With HSEsol, we obtain for orthorhombic Ti$_{3}$Sn(010) (slab thickness = 5.2 Å) (remark: doubtful: it includes the strain energy of another functional's geometry) a surface energy of 1.9 J/m2.
Calculations on K$_{4}$Cu$_{2}$AsSb (No. 38) with DFT-LDA yield a calculated band gap of 1.0 eV.
With AM05, we obtain for Ba$_{7}$GaBi$_{2}$O$_{2}$(100) (No. 139) (slab thickness = 7.9 Å) a density of states within about 0.2 eV of the Fermi level of 0.558 states/eV per atom.
With N12-SX, we obtain for Ta3Pt (Pm-3n) a volume of 18 Å³/atom.
Calculations on GdLa$_{2}$O$_{3}$(10-10) (No. 164) (slab thickness = 9.2 Å) with DFT (PBEsol) yield a magnetic moment of 1.2 μB/atom.
With SCAN+rVV10, we obtain for Sc$_{3}$Ag$_{3}$TeSe$_{5}$ (No. 157) an energy of mixing from ScAgTe2 and ScAgSe2 in the P-3m1 structure of 4.371 meV/atom.
With DFT (PBEsol), we obtain for CuAl2-type dichromium boride(100) (slab thickness = 7.6 Å) a calculated band gap of 0.0 eV. Experiment gives bulk Cr2B (tetragonal, I4/mcm) a band gap of 0 eV (metallic, no gap).
With r2SCAN meta-GGA, we obtain for GdCu$_{2}$ (No. 227) a calculated band gap of 0.0 eV.
Calculations on SrIn$_{2}$SnO$_{6}$(11-20) (No. 148) (slab thickness = 5.5 Å) with DFT (PBEsol) yield an electron affinity of 4.3 eV.
With HSE06 hybrid DFT, we obtain for the (11-20) surface of KGdS2 (R-3m) (8.1 Å film) a calculated band gap of 3.2 eV. Experiment gives KGdS2 (R-3m) a band gap of 3.76 eV (doped, band edge in photoluminescence excitation).
Calculations on the (001) surface of Mg5Pt6Al (Immm) (12.4 Å film) with OFR2 yield a work function of 4.1 eV.
With DFT (PBEsol), we obtain for Cu$_{4}$Al(001) (No. 11) (slab thickness = 12.7 Å) a calculated band gap of 0.0 eV.